Simulation summary

formula & space group & experiment & method & E_f [eV/atom] \\
\hline
Bi2O2Se & I4/mmm & formation enthalpy -438 kJ/mol, or -0.907 eV per atom (give or take 0.035, at 298 K, from decomposition pressures) & r2SCAN+rVV10 & -1.11 \\
BaLaTi2O6 & P4/mmm & - & r2SCAN meta-GGA & -3.50 \\
NaGaH4 & Cmcm & - & DFT (PBE) & -0.10 \\
LuCuSe2 & P3m1 & - & r2SCAN meta-GGA & -1.35 \\
Li4NpZrN4 & P-3m1 & - & r2SCAN meta-GGA & -1.18 \\
KVCl3 & P6_3/mmc & KVCl3 (phase not stated): formation enthalpy -235.1 kcal/mol & r2SCAN meta-GGA & -1.95 \\
BF3 & P3_121 & - & optB86b-vdW & -2.87 \\
MnNiAs & P4/nmm & - & r2SCAN meta-GGA & -0.41 \\
KSc(SO4)2 & C2/m & - & PBE0 & -2.16 \\
Ta8CoTe & C2/m & - & r2SCAN+rVV10 & 0.04 \\
K2CrO3 & C2/c & - & r2SCAN+U & -2.03 \\
RaS·2H2O & P4mm & - & r2SCAN+rVV10 & -1.41 \\
LaSbOSe2 & P2_1/c & - & r2SCAN meta-GGA & -1.87 \\
TlSrTaO4 & Cmcm & - & HSE06 hybrid DFT & -2.48 \\
CsAuSb & C2/m & - & r2SCAN meta-GGA & -0.54 \\
Gd4Sb3 & I-43d & formation enthalpy -1.202 eV/atom (powder, 300 K, calorimetry) & r2SCAN meta-GGA & -1.23 \\